First-principles data

compound  space group  case  functional  remark  result  lab value
CaYB2Se6  R-3  -  SevenNet-0 (machine-learned potential)  -  formation energy -0.86 eV per atom  -
ordered CuGa0.5Al0.5Se2  No. 39  -  HSE06  -  calculated smallest direct gap 0.870 eV  -
VB3  No. 166  uniaxially strained by -1.6% along [1-100]  PET-MAD-S 1.6 (machine-learned potential)  -  energy relative to the unstrained cell 3.224 meV/atom; uniaxial stress, positive in tension -8.404 GPa  -
Al2Cu3La  No. 191  -  vdW-DF-cx  -  elastic constant C44 59.67 GPa; Poisson's ratio (Hill average) 0.292; longitudinal speed of sound in a polycrystal 4.985 km/s; transverse speed of sound in a polycrystal 2.702 km/s; elastic Debye temperature 351.4 K  -
Mg2PbSe2Te  No. 71  uniaxially strained by +1.5% along [001]  HSE06  -  electron effective mass 0.30 electron masses  -
HfZnCuLiS4  No. 16  uniaxially strained by -1% along [010]  PET-MAD-S 1.6 (machine-learned potential)  -  energy relative to the unstrained cell 0.210 meV/atom; uniaxial stress, positive in tension -0.332 GPa  -
CsCl-type AlPd  -  +0.8% isotropic strain within the (001) plane  r2SCAN  doubtful: the k-mesh, or the interpolation on it, may be too coarse  volume 14.2 Å³ per atom  -
LaNd2SnO  P4/mmm  -  PBEsol+SOC  -  magnetic moment 1.56 μB per atom  -
InMg2SrGe  No. 107  -  r2SCAN  -  lattice constant a 4.574 Å; lattice constant c 12.15 Å; density 4.228 g/cm³; mean distance to the nearest neighbour 2.888 Å  -
carbon disulphide  No. 136  -  r²SCAN+rVV10  -  lowest optical phonon at the zone centre (negative if imaginary) 56.71 cm⁻¹  -
Ca2GeP2  No. 36  -  PET-OMat-S (machine-learned potential)  without LO-TO splitting  highest zone-center phonon 311 cm⁻¹  -
PbV6Ta4Si  No. 164  -  MS2  doubtful: it includes the strain energy of another functional's geometry  formation energy -0.08 eV per atom  -
In3Ga2AlP6  Pm  -  PBEsol  -  hole mass (harmonic mean over directions) 0.212 m_e; shear modulus (Hill average) 40.08 GPa; Young's modulus (Hill average) 102.1 GPa; Poisson's ratio (Hill average) 0.274; Vickers hardness (empirical estimate) 6.053 GPa  -
tetragonal β-bismuth(III) oxide  -  +0.5% isotropic strain within the (001) plane  PBEsol  -  calculated band gap 1.39 eV  unstrained Bi2O3 (β, P-421c): band gap = 2.58 eV (indirect)
Sr2Pb3O8  C2/m  -  PBEsol  doubtful  hole mass (harmonic mean over directions) 4.437 m_e  -
TiW4  I4/m  -  PET-MAD-S 1.6 (machine-learned potential)  -  shear modulus (Hill average) 103.5 GPa; Young's modulus (Hill average) 266.5 GPa; elastic constant C11 341.0 GPa; elastic constant C12 140.7 GPa; elastic constant C13 139.9 GPa; elastic constant C33 354.6 GPa  -
Zn4Hg3Te7  No. 160  ordering with R3m symmetry, 43% of pairs unlike  PET-OMat-S (machine-learned potential)  -  shear modulus (Hill average) 16.83 GPa; Young's modulus (Hill average) 43.92 GPa; elastic constant C11 62.37 GPa; elastic constant C12 25.38 GPa; elastic constant C13 22.54 GPa; elastic constant C33 71.91 GPa  -
Pt3Ta  No. 221  +2% isotropic strain within the (110) plane  PBEsol  -  volume 15.7 Å³ per atom  unstrained Pt3Ta (Pmmn): volume = 15.39 Å³/atom (diffraction)
AgAu3Bi4O8  R-3m  -  MACE-MPA-0 (machine-learned potential)  -  elastic constant C44 11.11 GPa; Poisson's ratio (Hill average) 0.387; longitudinal speed of sound in a polycrystal 3.357 km/s; transverse speed of sound in a polycrystal 1.441 km/s; elastic Debye temperature 182.4 K  -
Nb5Se4  No. 87  -  PET-OMAD-S (machine-learned potential)  -  volume 18.3 Å³ per atom  -
SnCsTe2  No. 140  -  vdW-DF-cx  -  volume 38.6 Å³ per atom  -
NiCo2Ge  No. 123  -  PBEsol  doubtful: it relaxed to a cell whose proportions differ from the given one's by over 8%; without LO-TO splitting  highest zone-center phonon 304 cm⁻¹  -
trititanium aluminide  No. 223  -  LDA  -  volume 15.7 Å³ per atom  Ti3Al (P63/mmc): volume = 16.72 Å³/atom (300 K, diffraction)
HfNbV2N4  P4/mmm  -  PET-OMat-S (machine-learned potential)  -  lowest optical phonon at the zone centre (negative if imaginary) -67.71 cm⁻¹  -